{"formula": "B2NAs", "sg": "P-4m2", "case": "+1% biaxial strain in the (100) plane", "xc": "HSE06", "theoretical electronic band gap [eV]": 0.73}
{"formula": "rock-salt lithium iodide", "xc": "LDA", "remark": "without LO-TO splitting", "highest-frequency Γ mode without LO–TO splitting [cm-1]": 171, "experiment": "LiI (Fm-3m): highest zone-centre phonon = 144 cm⁻¹ (film, far-infrared transmission)"}
{"formula": "rutile SnO2", "sg": "P42/mnm", "case": "-0.5% uniaxial strain along [001]", "xc": "AM05", "remark": "without LO-TO splitting", "highest-frequency Γ mode without LO–TO splitting [cm-1]": 719, "experiment": "unstrained SnO2 (rutile, P42/mnm): highest zone-centre phonon = 782 cm⁻¹ (single crystal, B2g, Raman active)"}
{"formula": "TaMo3", "sg": "P4/mmm", "xc": "PBE", "enthalpy of formation [eV/atom]": -0.12}